Measurements on C (graphene monolayer, P63/mmc) find a work function of 4.4 eV (monolayer, UPS). At the r²SCAN level, a sheet of graphite (C) (P63/mmc) (5 layers) (remark: doubtful) shows a vacuum work function of 4.37 eV.
According to PBEsol, the (110) surface of PtNiGeSi (P4mm) (7.0 Å film) has an electronic DOS in a window of about ±0.2 eV centered on the Fermi energy of 0.326 states/eV per atom.
At the PBE level, a neutral Sr vacancy in tetragonal Sr₂Co₂O₅ (P4/mmm) (supercell of 36 atoms) (remark: doubtful) shows an electronic DOS in a window of about ±0.4 eV centered on the Fermi energy of 0.471 states/eV per atom and a spin polarization ratio near the Fermi energy of -77.47 %.
At the PBEsol level, cubic VMn(110) surface (Pm-3m) (4.0 Å thick layer) (remark: doubtful) shows an electronic DOS in a window of about ±0.2 eV centered on the Fermi energy of 1.248 states/eV per atom.
At the PET-OMat-S (machine-learned potential) level, the (110) surface of FeCoNiAl (P4mm) (4.1 Å film) shows a surface energy σ of 1.79 J/m².
At the revTPSS level, a neutral Ga vacancy (site 3 of 3) in AlGa3O6 (Cm) (30-atom cell, from the pure elements) (remark: doubtful: it includes the strain energy of another functional's geometry) shows a defect formation energy of 9.13 eV.
At the PET-OMAD-S (machine-learned potential) level, tetragonal Ta₂NbC₃ (I4/mmm) shows a minimum optical phonon frequency ω_min at the Γ point (imaginary modes negative) of 111.5 1/cm.
According to LDA, a neutral O vacancy (site 3 of 3) in monoclinic MgZn₂O₃ (P2₁) (24-atom cell, chemical potentials of the pure elements) has a defect formation energy of 4.72 eV.
According to PBE, a Pb dopant on an Al site (site 2 of 3) in rhombohedral ordered Al₁.₅Ga₀.₅O₃ (R3) (1-in-12 replacement) has an a-axis length of 4.955 Å, a c lattice constant of 13.45 Å, a ⟨dNN⟩ (dopant site, 6-fold coordination) of 2.270 Å and a ΔV/V (per-atom volumes) of 4.981 %.
At the PBE level, a Pt dopant on a Ti site in tetragonal CuTi₂S₄ (I4₁/amd) (1-in-8 replacement) shows an electronic DOS in a window of about ±0.4 eV centered on the Fermi energy of 0.451 states/eV per atom.
According to LDA, monoclinic ordered Cd₀.₅Zn₀.₅O (Cm) (at a (10-10) biaxial strain of +3%, indices referred to the ordered structure's axes) has a calculated energy gap between occupied and unoccupied states of 0.020 eV.
According to HSE06@PBE, the (110) surface of GeSiC2 (I-42d) (11.1 Å film, hydrogen-capped) has a calculated bandgap of 2.95 eV.
At the PBEsol level, the (111) surface of fluorite-type CoSi2 (Fm-3m) (15.4 Å film) shows a nearest-neighbor distance averaged over all atoms of 2.294 Å, a film thickness (nucleus to nucleus) of 13.64 Å and a shortest interatomic distance of 2.273 Å.
At the MACE-MPA-0 (machine-learned potential) level, Ti substituting for Ta in WC-type TaC (P-6m2) (1 in 18) shows an energy of substitution of -0.01 eV.
According to PBE, trigonal Ba₂SrSn₃O₉ (P-3m1) (remark: doubtful) has a hole effective mass (harmonic mean over directions) of 1.001 m_e.
When Al2O3 (phase not stated) is measured, the electron affinity is 1.92 eV. According to PBE, the (100) surface of Al2O3 (Pbcn) (14.2 Å film) has an E_vac − E_CBM of 2.08 eV.